DFT results

We ran HSE06 hybrid DFT on orthorhombic InGa₂P₃ (space group C222₁) and found that its calculated electronic band gap is 2.12 eV.

We ran r2SCAN meta-GGA on orthorhombic Sr₆SiGeO₂ (space group Imm2) (under 2 GPa) (remark: without LO-TO splitting) and found that its highest Γ-point phonon frequency is 372 cm^-1.

We ran HSE06+D3 on hexagonal Ga₂TeS (space group P6₃mc) (under 4 GPa) and found that its calculated lowest direct bandgap is 1.300 eV.

We ran DFT (PBEsol) on δ′-Ti₂N (+1% (001) biaxial strain) and found that its mean atomic volume is 12.5 Å³ per atom. In experiments on unstrained Ti2N (I41/amd), the volume is 12.58 Å³/atom (diffraction).

When orthorhombic CoAu₂CuSn₂ (space group Immm) (under uniaxial strain of +1.5% in the [100] direction) is calculated with PET-OMat-S (machine-learned potential) (remark: not the ground state), the frequency of the lowest Γ-point optical mode (negative values denote imaginary frequencies) is 53.12 cm^-1.

We ran DFT-LDA on tetragonal SrMg₂InZn (space group I4mm) and found that its calculated electronic band gap is 0.00 eV.

We ran GW (G0W0@r2SCAN) on rhombohedral In₄AlAs₅ (space group R3m) and found that its calculated lowest direct bandgap is 0.799 eV.

We ran PET-OMat-S (machine-learned potential) on BiInS2 (space group R3m) and found that its shear modulus (VRH average) is 10.56 GPa, its Young's modulus (Voigt–Reuss–Hill average) is 27.62 GPa, its elastic constant C11 is 51.39 GPa, its elastic constant C12 is 18.29 GPa, its elastic constant C13 is 14.07 GPa and its elastic constant C33 is 29.47 GPa.

When hexagonal TiMoTe₄ (space group P-6m2) is calculated with rMS-RPBEl, the D(E) averaged from about 0.2 eV below to about 0.2 eV above EF is 0.242 states/eV per atom.

When trigonal SrPbMg₂O₂S₂ (space group P3m1) is calculated with HSE06+BSE, the Eb (lowest direct exciton) is 0.559 eV, the energy of the lowest optically active exciton is 3.443 eV and the index of refraction at 589 nm (excitons included) is 2.412.

When tetragonal GeNb₂GaSb₂ (space group P-4m2) is calculated with r2SCAN meta-GGA, the mean atomic volume is 19.1 Å³ per atom.

We ran SevenNet-l3i5 (machine-learned potential) on CaLiYIn (space group F-43m) (on the lattice of CaLiScIn) (remark: without LO-TO splitting) and found that its highest Γ-point phonon frequency is 220 cm^-1.

When CaAl3Zn (space group I4mm) (on the lattice of CaMg3Zn) is calculated with r2SCAN meta-GGA, the ρ0λ along c is 52.90 10⁻¹⁶ Ω m².

When orthorhombic BaPtCdSn₂ (space group Imm2) is calculated with MACE-MPA-0 (machine-learned potential), the bulk modulus K is 48 GPa.

When tetragonal Ba₄Hf₃PbO₁₂ (space group P4/mmm) is calculated with AM05, the me* is 0.48 m_0.

When tetragonal Rb₂HgF₅ (space group P4/mmm) is calculated with PET-MAD-S 1.6 (machine-learned potential), the E_f is -2.17 eV per atom.

We ran DFT-LDA on Zn4SSeTe2 (space group P3m1) and found that its E_f is -0.54 eV per atom.

When tetragonal Ti₆ReMoNi₄ (space group I4/mmm) is calculated with r2SCAN meta-GGA, the D(E) averaged from about 0.4 eV below to about 0.4 eV above EF is 0.973 states/eV per atom and the max. Γ phonon freq. (computed cell) is 308.0 cm^-1.

We ran DFT (PBEsol) on monoclinic BaSrSn₂S₄ (space group P2/m) (remark: doubtful) and found that its hole effective mass (harmonic mean over directions) is 0.458 m_0.

We ran MS-B86bl on Cd2HgMgTe4 (space group Pmm2) and found that its hole effective mass (harmonic mean over directions) is 0.180 m_0.

We ran HSE06 hybrid DFT on α-CdP₂ (+2.4% biaxial (001) strain at constant perpendicular cell length) and found that its frequency of the lowest Γ-point optical mode (negative values denote imaginary frequencies) is 60.10 cm^-1.

We ran DFT (PBEsol) on orthorhombic NaPtPS₂O₂ (space group Ima2) and found that its transverse elastic wave velocity in the polycrystal is 1.620 km/s and its Debye temperature from elastic constants is 192.2 K.

We ran r2SCAN meta-GGA on NbO (space group Pm-3m) (+0.5% uniaxial strain along [111]) and found that its mean atomic volume is 12.5 Å³ per atom. In the lab, unstrained NbO (Pm-3m) shows a volume of 12.44 Å³/atom (diffraction).

We ran DFT (PBEsol) on hexagonal HoCo₃B₂ (space group P6/mmm) (under uniaxial strain of +1.5% in the [11-20] direction) (remark: doubtful: the cells may be in different spin or electronic states, so their differences needn't come from the stated change) and found that its D(E) averaged from about 0.2 eV below to about 0.2 eV above EF is 0.989 states/eV per atom, its spin polarization near EF is -51.59 % and its strain energy per atom is -10.09 meV/atom.

When tetragonal Ba₂PtH₄ (space group I4/mmm) (constrained to the Sr₂PtH₄ lattice) is calculated with r2SCAN meta-GGA, the average nearest-neighbor distance is 2.129 Å and the average Ba-site bond length (8 nearest neighbors) is 2.605 Å.

We ran r2SCAN meta-GGA on tetragonal LaNb₂Ru₃ (space group P4/mmm) (+1.6% (100) biaxial strain) and found that its mean atomic volume is 18.4 Å³ per atom.

We ran HSE06 hybrid DFT on tetragonal SrMg₂H₆ (space group P4/mmm) (under 16 GPa) (remark: without LO-TO splitting) and found that its highest Γ-point phonon frequency is 2360 cm^-1.

When Ga8P3As4Sb (space group Pm) is calculated with r2SCAN meta-GGA, the E_f is -0.42 eV per atom.

We ran HSE06 hybrid DFT on rhombohedral HfPtS₂ (space group R-3m) and found that its calculated electronic band gap is 0.00 eV.

We ran DFT (PBEsol) on orthorhombic Ba₂ZnO₃ (space group Immm) (remark: without LO-TO splitting) and found that its highest Γ-point phonon frequency is 452 cm^-1.

We ran LC-ωPBE on rhombohedral Cs₂RbMg₃H₉ (space group R-3m) (under uniaxial strain of -3% in the [11-20] direction) and found that its mean atomic volume is 15.7 Å³ per atom.

When tetragonal Mg₃ZnO₄ (space group P4/mmm) (ε = -4.5% along [100], all other strain components zero) is calculated with r2SCAN meta-GGA, the average nearest-neighbor distance is 2.063 Å, the smallest first-neighbour distance of oxygen is 2.063 Å and the longest O–neighbour distance in the first coordination sphere is 2.138 Å.